{"compound": "ferroelectric NbLiO3", "method": "WC", "remark": "doubtful: it includes the strain energy of another functional's geometry", "formation energy [eV/atom]": -2.65, "measured": "formation enthalpy -1342 kJ/mol (rhombohedral, powder, 298 K, oxide melt solution calorimetry with thermochemical cycle)"}
{"compound": "La2PbZrO6", "space_group": "R-3", "method": "SevenNet-0 (machine-learned potential)", "formation energy [eV/atom]": -2.90}
{"compound": "intermetallic Pt2Fe3", "space_group": "Immm", "method": "DFT-PBE", "formation energy [eV/atom]": -0.16}
{"compound": "MoC2", "space_group": "I4/mmm", "method": "DFT-PBE", "formation energy [eV/atom]": 0.87}
{"compound": "TaSiC2", "space_group": "P63mc", "method": "DFT-r2SCAN", "remark": "doubtful: it includes the strain energy of another functional's geometry", "formation energy [eV/atom]": -0.01}
{"compound": "tantalum niobium oxide TaNbO5", "space_group": "I4mm", "method": "DFT-PBEsol", "formation energy [eV/atom]": -2.69}
{"compound": "zirconium vanadium nitride ZrV3N4", "space_group": "Cmmm", "method": "PET-OMat-S (machine-learned potential)", "remark": "not the ground state", "formation energy [eV/atom]": -1.16}
{"compound": "sodium indium chloride Na2InCl3", "space_group": "P-3m1", "method": "DFT-PBEsol", "formation energy [eV/atom]": -1.48}